TM run on tetragonal Al2BAs3 (I-4m2), fixed Al2BP3 cell finished: calculated smallest direct gap = 0.741 eV
DFT (PBEsol) run on cubic Sr3PbO4 (Pm-3m) finished: formation energy = -2.38 eV per atom
DFT-LDA run on monoclinic Zn2As3Br (C2/c) finished: hole mass (harmonic mean over directions) = 0.541 m_e, shear modulus (Hill average) = 29.70 GPa, Young's modulus (Hill average) = 76.13 GPa, Poisson's ratio (Hill average) = 0.282, longitudinal speed of sound in a polycrystal = 4.146 km/s
r²SCAN+SOC run on orthorhombic ordered LaSb0.2P0.8 (Immm) finished: volume = 29.4 Å³ per atom
HISS run on Be2Zn2STe3 (Pmm2) (remark: without LO-TO splitting) finished: highest zone-center phonon frequency = 534 cm⁻¹
SCAN run on ZrVIr (Imma) (remark: doubtful: it includes the strain energy of another functional's geometry) finished: formation energy = -0.88 eV per atom
r2SCAN meta-GGA run on NaLi2Zr3Rh3Sn3 (Imm2) finished: calculated smallest direct gap = 1.468 eV
optB88-vdW run on tetragonal Ag2CdS4 (I41/a) (remark: doubtful: the gap is so narrow that the bands may be crossed or inverted) finished: calculated smallest direct gap = 0.254 eV
LDA (VWN) run on tetragonal ZrNbW2Ge2 (P4mm), fixed ZrNbV2Ge2 cell finished: density of states within about 0.2 eV of the Fermi level = 0.506 states/eV per atom
HSE06+D3(BJ) run on tetragonal ordered Ti2Sn0.5Ge0.5AsTe2 (I-42m), at 6 gigapascals finished: calculated band gap = 0.00 eV
BEEF-vdW run on rhombohedral WB2 (R-3m) finished: density of states within about 0.2 eV of the Fermi level = 0.309 states/eV per atom
GFN1-xTB (tight binding) run on monoclinic ordered In0.25Ga0.5Al0.25Sb0.25P0.75 (Pm) finished: volume = 23.8 Å³ per atom
HSE06+D3 run on trigonal Bi4Sb2S3 (P-3m1), (0001) in-plane biaxial strain of +2.25% finished: strain normal to the (0001) plane = -2.252 %
HSE06 hybrid DFT run on kotulskite (PdTe) (P63/mmc), -1.5% uniaxial strain along [0001] finished: calculated band gap = 0.00 eV [observed: unstrained PdTe (P63/mmc): band gap = 0 eV (a metal, no gap)]
HSE06 hybrid DFT run on trigonal Ta2WSiC4 (P3m1), (0001) in-plane biaxial strain of -0.8% finished: calculated band gap = 0.00 eV
DFT (PBEsol) run on Heusler TaRu2Al (Fm-3m) (remark: without LO-TO splitting) finished: highest zone-center phonon frequency = 307 cm⁻¹
HSE12 run on Ta2MoO8 (Cmm2), on the lattice of V2MoO8 finished: calculated band gap = 3.32 eV
r2SCAN meta-GGA run on orthorhombic NbMoRh2Pt2Zn2 (C222) finished: lowest optical phonon at the zone centre (negative if imaginary) = 71.02 cm⁻¹
DFT-LDA run on rock-salt InN, (110) in-plane biaxial strain of -0.8% finished: energy relative to the unstrained cell = 2.173 meV/atom, mean in-plane stress, positive in tension = -3.234 GPa
DFT (PBEsol) run on anti-rutile Ti2N, (110) in-plane biaxial strain of -2% finished: lattice constant a = 4.879 Å, lattice constant c = 2.943 Å, density = 5.205 g/cm³, mean distance to the nearest neighbour = 2.028 Å, shortest distance from Ti to its first shell of neighbours = 2.017 Å, longest distance from Ti to its first shell of neighbours = 2.073 Å [observed: unstrained Ti2N (P42/mnm): density = 4.91 g/cm³ (X-ray density); unstrained Ti2N (rutile, P42/mnm): a = 4.945, c = 3.034 Å]
HSE06 hybrid DFT run on cubic VW (Fd-3m), (111) in-plane biaxial strain of +1.5% finished: density of states within about 0.2 eV of the Fermi level = 0.690 states/eV per atom, mean Fermi velocity = 6.392 10⁵ m/s, energy relative to the unstrained cell = -0.520 meV/atom, mean in-plane stress, positive in tension = 1.998 GPa
r2SCAN meta-GGA run on tetragonal Sc4RuIr3 (I4/mmm) finished: resistivity from phonons at 300 K (in the basal plane) = 3.256 μΩ cm, resistivity from phonons at 300 K (along c) = 3.122 μΩ cm, electron-phonon coupling constant λ = 0.087, electrons' mean free path at 300 K = 48.02 nm
MACE-MPA-0+D3(BJ) (machine-learned potential) run on stannite-type Cu2CdGeTe4, at 2 gigapascals finished: volume = 27.4 Å³ per atom
DFT-LDA run on hexagonal Mg3BN3 (P63/m) finished: bulk modulus = 148 GPa
HSEsol run on orthorhombic Al4N3As (Pmm2) finished: lowest optical phonon at the zone centre (negative if imaginary) = 129.7 cm⁻¹
DFT-LDA run on Sc6In2CN (Fm-3m) finished: volume = 17.2 Å³ per atom
r2SCAN meta-GGA run on tetragonal AgZn2GaTe4 (I-42m) (remark: without LO-TO splitting) finished: highest zone-center phonon frequency = 205 cm⁻¹
HSE06 hybrid DFT run on delta-Pd2Al3, +2% (11-20) biaxial strain, out-of-plane dimension fixed finished: density of states within about 0.2 eV of the Fermi level = 0.216 states/eV per atom, energy relative to the unstrained cell = 12.47 meV/atom, mean in-plane stress, positive in tension = 5.941 GPa
PBEsol+D3 run on rock-salt CdS (Fm-3m), +1% uniaxial deformation along [111] finished: volume = 19.5 Å³ per atom [observed: unstrained CdS (F-43m): volume = 24.81 Å³/atom (diffraction)]
MS2 run on cubic BaCaTiSnO6 (F-43m) finished: formation energy = -2.84 eV per atom
PBEsol+DMFT run on orthorhombic NbCo2 (Immm) finished: largest lasting moment of a d shell in the paramagnet = 0.440 μB, largest instantaneous moment of a d shell = 1.730 μB, mass enhancement of the quasiparticles = 1.712
HISS run on monoclinic Y2CuAgSn (Pm) (remark: doubtful: the cell and its end members may not have kept one structure) finished: energy of mixing from Y2Cu2Sn and Y2Ag2Sn in the Cmmm structure = 8.918 meV/atom